Task: estimate the r²SCAN result for Zr3Ga [I4/mmm].
Answer: formation energy from the elements -0.32 eV per atom

Task: estimate the r²SCAN result for Ba2Mg12In7 [P-3].
Answer: formation energy from the elements -0.24 eV per atom

Q: What does r²SCAN give for Fe3Ir [I4/mmm]?
A: The formation energy from the elements is -0.02 eV per atom.

Task: estimate the r2SCAN+U result for Cu2CrO4 [Fd-3m].
Answer: formation energy from the elements -1.25 eV per atom

Q: What does r2SCAN+rVV10 give for FrHCl2 [Immm]?
A: The formation energy from the elements is -1.47 eV per atom.

Q: What does r2SCAN+U give for Ca2NiFeO6 [C2/m]?
A: The formation energy from the elements is -1.99 eV per atom.

Task: estimate the r2SCAN+rVV10 result for RbLiTlI3 [P2_1/m].
Answer: formation energy from the elements -1.24 eV per atom

Q: What does r²SCAN give for Na2Mg2AsP [P4mm]?
A: The formation energy from the elements is -0.78 eV per atom.

Q: What does r2SCAN+U give for Li2FeO2 [C2/m]?
A: The formation energy from the elements is -1.80 eV per atom.

Q: What does r²SCAN give for ZrRuPtIn [F-43m]?
A: The formation energy from the elements is -0.66 eV per atom.

Task: estimate the r²SCAN result for YMgRh2 [Fm-3m].
Answer: formation energy from the elements -0.70 eV per atom

Task: estimate the r²SCAN result for Hf6In2Al [P-62m].
Answer: formation energy from the elements -0.22 eV per atom

Task: estimate the r2SCAN+rVV10 result for ZnGaSb2 [I-42d].
Answer: formation energy from the elements -0.05 eV per atom

Q: What does r²SCAN give for BaBiAsO6 [P312]?
A: The formation energy from the elements is -1.68 eV per atom.

Task: estimate the r²SCAN result for Ca2Au3Al2 [Cmcm].
Answer: formation energy from the elements -0.75 eV per atom

Q: What does r²SCAN give for Sr3Rh2Ga [Pnma]?
A: The formation energy from the elements is -0.40 eV per atom.

Q: What does r²SCAN give for IrPdAl2 [P4/mmm]?
A: The formation energy from the elements is -0.93 eV per atom.

Task: estimate the r²SCAN result for CuAu5Si [P4/mmm].
Answer: formation energy from the elements 0.02 eV per atom

Task: estimate the r²SCAN result for La5C2Cl9 [P-1].
Answer: formation energy from the elements -2.30 eV per atom

Q: What does r²SCAN give for Ti3Nb [Amm2]?
A: The formation energy from the elements is 0.07 eV per atom.

Task: estimate the r²SCAN result for Sr2NiSn8 [P4/mmm].
Answer: formation energy from the elements -0.25 eV per atom

Q: What does r2SCAN+rVV10 give for Al2Se3 [Imm2]?
A: The formation energy from the elements is -0.99 eV per atom.
Experiment gives Al2Se3 (Cc) a formation enthalpy of -569 kJ/mol (298 K, thermochemical tables).

Task: estimate the r²SCAN result for FeNiRh2Pt [P2_1/m].
Answer: formation energy from the elements -0.12 eV per atom

Task: estimate the r²SCAN result for Sr6Ni2Ag [Immm].
Answer: formation energy from the elements 0.01 eV per atom

Task: estimate the r²SCAN result for Mn3N4 [Pnma].
Answer: formation energy from the elements -0.32 eV per atom

Task: estimate the r²SCAN result for CaAg2Ge [Cm].
Answer: formation energy from the elements -0.30 eV per atom

Task: estimate the r²SCAN result for ZrRhPd2 [P4/mmm].
Answer: formation energy from the elements -0.79 eV per atom

Task: estimate the r²SCAN result for YSc5Al6 [Immm].
Answer: formation energy from the elements -0.45 eV per atom

Task: estimate the r²SCAN result for La2Cu3Al [P63/mmc].
Answer: formation energy from the elements -0.28 eV per atom

Task: estimate the r²SCAN result for Sr2Pt3ZnSn4 [P-4m2].
Answer: formation energy from the elements -0.75 eV per atom

Q: What does r²SCAN give for AgF2 [Cmce]?
A: The formation energy from the elements is -1.33 eV per atom.
Experiment gives AgF2 (Pbca) a formation enthalpy of -360 kJ/mol, or -1.244 eV/atom (298 K).

Q: What does r²SCAN give for Sr4N2BrCl [R-3m]?
A: The formation energy from the elements is -1.60 eV per atom.